First-principles data

MACE-MPA-0 (machine-learned potential) run on Cu₂Ga₃Sc₆Sn in I4mm finished: volume per atom = 19.0 Å³/atom
PET-OMat-S (machine-learned potential) run on Pd₂Ru₃Ta₃ in Pmmm finished: volume per atom = 15.6 Å³/atom
hybrid DFT (HSE06) run on NaO₂Sc in R-3m finished: volume per atom = 14.1 Å³/atom; vs measured: volume = 11.77 Å³/atom (diffraction)
DFT (r2SCAN) run on La4PdO7 in C2/m, -3% uniaxial strain along [100] finished: volume per atom = 15.4 Å³/atom; vs measured: unstrained La4PdO7 (C2/m): volume = 15.51 Å³/atom (diffraction)
MEAM (force field) run on Co₅Mn₃ in Pmm2 finished: volume per atom = 11.3 Å³/atom
hybrid DFT (HSE06) run on PbSn2Se3 in P-3m1 finished: volume per atom = 27.9 Å³/atom
DFT (PBEsol) run on IrMgO₆Zn₂ in R3, P = 5 GPa finished: volume per atom = 10.2 Å³/atom
vdW-DF2 run on ordered BeSnP₁.₅Sb₀.₅ in C2 finished: volume per atom = 23.5 Å³/atom
DFT (r2SCAN) run on Cr4AlGa in P4/nmm (remark: doubtful: the cells may be in different spin or electronic states, so their differences needn't come from the stated change) finished: volume per atom = 12.3 Å³/atom
hybrid DFT (HSE06) run on AgNaS₄SnZn in I-4, +3% biaxial strain parallel to (100) finished: volume per atom = 24.3 Å³/atom
DFT (r2SCAN) run on Nb2SiC in P63/mmc, -1% biaxial strain in the (0001) plane finished: volume per atom = 13.8 Å³/atom
DFT-LDA run on L10 RhV finished: volume per atom = 12.9 Å³/atom; vs measured: volume = 13.58 Å³/atom (diffraction)
DFT (r2SCAN) run on Hg₃Rb₂S₈Ti₂ in P-1 finished: volume per atom = 27.9 Å³/atom
DFT (r2SCAN) run on ordered MnCo₂Si₀.₅Ge₀.₅ in P4/mmm, -2% biaxial strain parallel to (001) finished: volume per atom = 11.0 Å³/atom
MACE-MPA-0 (machine-learned potential) run on In2AlSb3 in I4/mmm finished: volume per atom = 27.1 Å³/atom
PET-OMat-S (machine-learned potential) run on Co3PtCu4 in P2/m, +0.8% biaxial strain in the (001) plane finished: volume per atom = 12.1 Å³/atom
GFN1-xTB (tight binding) run on Co₃MoSi₅ in I-4m2 finished: volume per atom = 14.4 Å³/atom
MACE-MPA-0 (machine-learned potential) run on cubic lanthanum gallium oxide finished: volume per atom = 12.0 Å³/atom; vs measured: LaGaO3 (Pnma): volume = 11.74 Å³/atom (diffraction)
MS1 run on Ni2SnSb in P-6m2, +0.75% biaxial strain in the (11-20) plane finished: volume per atom = 16.8 Å³/atom
DFT (PBEsol) run on SbSO in I4/mmm, at 4 GPa finished: volume per atom = 16.3 Å³/atom
DFT (r2SCAN) run on ordered CrTa₀.₅Nb₀.₅C₂ in R3m, R3m-ordered, unlike-pair fraction 30% finished: volume per atom = 10.2 Å³/atom
rev-vdW-DF2 run on MoNbSe₄ in P-3m1, uniaxially strained by -3% along [11-20] finished: volume per atom = 20.8 Å³/atom
PET-OMat-S (machine-learned potential) run on La5TlSe4 in I4/m finished: volume per atom = 29.9 Å³/atom
DFT (r2SCAN) run on Ge₂IrNiSi₂ in R-3m finished: volume per atom = 15.2 Å³/atom